DFT results

We ran r2SCAN+D3(BJ)-ATM on C6H6In2F2O4 (space group P-1, no. 2) and found that its cell volume per atom is 11 Å3/atom. When K2BaCd2S4 (space group C2/m, no. 12) is calculated with DFT-PBEsol, the cell volume per atom is 29 Å3/atom. When Zn2HgS2Te (space group I-4m2, no. 119) (at 1.5 GPa) is calculated with MACE-MPA-0+D3(BJ) (machine-learned potential), the cell volume per atom is 24 Å3/atom. We ran EAM (force field) on TiCu2Al (space group Pm-3m, no. 221) and found that its cell volume per atom is 15 Å3/atom. In the lab, TiCu2Al (Fm-3m) shows a volume of 13.66 Å³/atom (diffraction). When UCd2O5 (space group C2/c, no. 15) (+2% biaxial strain in the (001) plane) is calculated with PET-MAD-S 1.6 (machine-learned potential), the cell volume per atom is 15 Å3/atom. When TaWMoN3 (space group R3, no. 146) is calculated with DFT-r2SCAN, the cell volume per atom is 10 Å3/atom. We ran CHGNet 0.3.0 (machine-learned potential) on CoN (space group F-43m) (+2% biaxial strain in the (110) plane) and found that its cell volume per atom is 10 Å3/atom. We ran SevenNet-0 (machine-learned potential) on Ga2AlB2As5 (space group R3m) (R3m order with 30% unlike pairs) and found that its cell volume per atom is 19 Å3/atom. When AuIn2BiSe2 (space group I-4m2, no. 119) is calculated with PET-MAD-S 1.6 (machine-learned potential), the cell volume per atom is 31 Å3/atom. We ran DFT-PBEsol on CaTl2As2 (space group P63/mmc) and found that its cell volume per atom is 28 Å3/atom. We ran rev-vdW-DF2 on BiSCl (space group P3m1, no. 156) and found that its cell volume per atom is 28 Å3/atom. As measured, BiSCl (Pnma) has a volume of 25.33 Å³/atom (diffraction). We ran DFT (LDA) on Mo2Al3 (space group I4/mmm, no. 139) (at 1.5 GPa) and found that its cell volume per atom is 15 Å3/atom. We ran vdW-DF on ZnGeAs2 (space group P-4m2) and found that its cell volume per atom is 26 Å3/atom. Experiment gives ZnGeAs2 (I-42d) a volume of 22.40 Å³/atom (diffraction). We ran DFT-PBEsol on Co5Al (space group P-62m, no. 189) and found that its cell volume per atom is 11 Å3/atom. We ran DFT-r2SCAN on CaB4O7 (space group Cmcm, no. 63) (+2.4% biaxial strain in the (001) plane) and found that its cell volume per atom is 9 Å3/atom. We ran DFT-PBEsol on TiCoSi (space group Pnma, no. 62) (at 4 GPa) and found that its cell volume per atom is 12 Å3/atom.